Computed values

formula & symmetry & system & theory & remark & result & expt. \\
\hline
Ag3Cu3Sn2 & P-6m2 & - & MACE-MPA-0 (machine-learned potential) & - & volume 17.1 A^3/atom & - \\
Ta$_{6}$AuAg & Pm$\bar{3}$, #200 & - & DFT-LDA & - & calculated band-gap energy 0.00 eV & - \\
NbRu & P4/mmm & - & GGA-PBEsol & - & heat of formation -0.18 eV atom⁻¹ & - \\
Nb$_{2}$VN$_{3}$ & Cm, #8 & +3% uniaxial strain along [001] & CHGNet 0.3.0 (machine-learned potential) & - & strain energy 3.473 meV atom⁻¹; uniaxial stress (tension positive) 3.484 GPa & - \\
CrSb$_{2}$ & Fdd2, #43 & +3% biaxial strain in the (010) plane & GGA-PBE & - & calculated band-gap energy 0.00 eV & unstrained CrSb2 (Pnnm): band gap = 0.16 eV (300 to 550 K, thermal gap, resistivity versus temperature) \\
In$_{2}$AlN$_{2}$Sb & Pm, #6 & - & GGA-PBEsol & - & N(E) within ~0.4 eV of E$_{F}$ 0.266 states/eV per atom & - \\
PbTiO2S & P4mm & at 5 GPa & HSE06 hybrid DFT & - & calculated band-gap energy 1.58 eV & - \\
LaRh$_{2}$Ge$_{2}$ & I4/mmm, #139 & on the lattice of LaNi2Ge2 & GGA-PBE & - & N(E) within ~0.2 eV of E$_{F}$ 0.646 states/eV per atom & - \\
GeSi2O6 & C222 & +0.5% biaxial strain in the (001) plane & DFT-LDA & - & volume 14.5 A^3/atom & - \\
Cd$_{2}$Zr$_{2}$P$_{3}$Cl$_{3}$ & C2/m, #12 & - & SevenNet-0+D3(BJ) (machine-learned potential) & without LO-TO splitting & highest-frequency Γ mode without LO–TO splitting 341 1/cm & - \\
GdFeO3-type BaZrS$_{3}$ & - & - & r2SCAN meta-GGA & - & Voigt–Reuss–Hill shear modulus 30.56 GPa; Hill Young's modulus E$_{H}$ 77.04 GPa; Voigt-Reuss-Hill Poisson ratio ν$_{VRH}$ 0.260; longitudinal sound velocity v$_{l}$ (polycrystalline) 4.656 km/s; polycrystalline shear wave velocity 2.650 km/s & Young's modulus = 84.2 GPa (single crystal, nanoindentation) \\
WCu & P4/nmm & +1.6% biaxial strain in the (100) plane & LAK & - & N(E) within ~0.2 eV of E$_{F}$ 0.525 states/eV per atom; Fermi velocity averaged over the Fermi surface 4.073 10⁵ m/s; strain energy 4.302 meV atom⁻¹; average in-plane stress (tensile positive) 3.539 GPa & - \\
GeSe & - & ultrathin sheet, +1% biaxial strain in its plane & DFT-LDA & doubtful & ionisation energy 5.92 eV & - \\
CaCrO$_{4}$ & I4$_{1}$/amd, #141 & -0.75% biaxial strain in the (001) plane & GGA-PBE & - & reciprocal of the direction-averaged inverse hole effective mass 4.774 m₀; strain energy 0.816 meV atom⁻¹; average in-plane stress (tensile positive) -0.949 GPa & - \\
Nb$_{5}$CN$_{4}$ & P$\bar{6}$m2, #187 & at 3 GPa & GGA-PBEsol & - & volume 10.7 A^3/atom & - \\
cotunnite (PbCl2) & Pnma & +1.2% biaxial strain in the (010) plane & HSE06@PBE & - & calculated band-gap energy 4.77 eV & unstrained PbCl2 (orthorhombic, Pnma): band gap = 4.86 eV (5 K, from n=1 and n=2 excitons, assumed hydrogenic, exciton series) \\